monoclinic Ag₂MgSnSe₂Te₂ (C2) | HSE06 | calculated lowest direct bandgap: 0.965 eV | harmonic mean of the directional hole effective masses: 0.305 mₑ
Pb4MgS2Se3 (R-3m) | HSE06 | calculated lowest direct bandgap: 0.910 eV | harmonic mean of the directional hole effective masses: 0.161 mₑ | Hill shear modulus: 29.40 GPa | VRH-averaged elastic modulus E: 75.09 GPa | elastic constant C11: 89.13 GPa | elastic constant C12: 36.47 GPa
orthorhombic Cs₂PdS₂ (Cmc2₁), -3.6% biaxial strain parallel to (100), zero out-of-plane strain | HSE06 | calculated lowest direct bandgap: 2.523 eV | ⟨σ_∥⟩ (tension positive): -3.060 GPa
triclinic C₁₆H₃₀Si₂ (P1̄), at a pressure of 0.5 GPa | sX-LDA | calculated lowest direct bandgap: 4.518 eV | harmonic mean of the directional hole effective masses: 3.262 mₑ
wurtzite-stannite Cu₂ZnSnS₄ | HSE06 | calculated lowest direct bandgap: 1.395 eV | harmonic mean of the directional hole effective masses: 0.522 mₑ
tetragonal Al₇AsSb₆ (I4̄m2) | MS0 | calculated lowest direct bandgap: 1.427 eV
LiTaI6 (C2/m) | PBE0 | calculated lowest direct bandgap: 2.193 eV
orthorhombic Ba₂HfOS₃ (Immm), -1% isotropic strain within the (001) plane | evGW0@r2SCAN | calculated lowest direct bandgap: 3.145 eV
monoclinic CsCdTlP₂ (C2/m) | WC (remark: doubtful: the gap is so narrow that the bands may be crossed or inverted) | calculated lowest direct bandgap: 0.173 eV
triclinic C₂₀H₁₄N₄ (P1̄) | HSE06+D3 | calculated lowest direct bandgap: 2.868 eV
monoclinic In₂S₃ (Cc), -1.5% axial strain in the [010] direction | HSE06 | calculated lowest direct bandgap: 2.739 eV | harmonic mean of the directional hole effective masses: 1.059 mₑ | energy relative to the unstrained structure: 0.427 meV/atom | σ_uniaxial (tensile > 0): -0.303 GPa; vs lab value: unstrained In2S3 (β, tetragonal, spinel type, I41/amd): smallest direct gap 2.03 eV
triclinic C₁₆H₄Br₄N₄ (P1̄), +1.2% isotropic strain within the (100) plane | LDA | calculated lowest direct bandgap: 1.598 eV
monoclinic HfPt₂Se₃Te₃ (Cm) | rev-vdW-DF2 (remark: doubtful: the gap is so narrow that the bands may be crossed or inverted) | calculated lowest direct bandgap: 0.362 eV
triclinic Sn₂H₇N₃O₂ (P1̄) | HSE06+D3(BJ) | calculated lowest direct bandgap: 4.162 eV
monoclinic HfZrSTeSe₂ (Pm), -1.5% isotropic strain within the (100) plane | HSE06+D3(BJ) (remark: doubtful) | calculated lowest direct bandgap: 0.539 eV
C46H26Br6N8O12 (P-1) | HSE06+D3(BJ) | calculated lowest direct bandgap: 2.267 eV
rhombohedral Pb₃CdSe₂Te₂ (R3̄m), +1.5% isotropic strain within the (112̄0) plane | HSE06 | calculated lowest direct bandgap: 1.259 eV
α-Zn₂V₂O₇ (C2/c), at the lattice parameters of Ni₂V₂O₇ | HSE12s | calculated lowest direct bandgap: 4.452 eV
rhombohedral LaH₂Br (R3̄m), at the lattice parameters of LaH₂I | r2SCAN+D3(BJ) | calculated lowest direct bandgap: 3.132 eV
Ca3WO6 (Fm-3m) | HSE06@PBE | calculated lowest direct bandgap: 4.639 eV
monoclinic Ba₂Lu₂O₅ (C2/m) | HSE06 | calculated lowest direct bandgap: 4.760 eV | median ħω of optical transitions: 10.12 eV
tetragonal RbMnSb (P4/nmm) | DD-RSH-CAM | calculated lowest direct bandgap: 1.682 eV | largest local magnetic moment (spin contribution): 4.559 μB; vs lab value: ordered moment 4.22 μB (powder, for Mn, 9.9 K, neutron diffraction)
trigonal SrPbZn₂O₂S₂ (P3m1) | DD-r2SCANH | calculated lowest direct bandgap: 3.825 eV | median ħω of optical transitions: 7.509 eV
monoclinic SnSe₂ (P2₁/c) | HSE06+D3(BJ) | calculated lowest direct bandgap: 2.256 eV; vs lab value: SnSe2 (P-3m1): smallest direct gap 1.62 eV (optical measurement)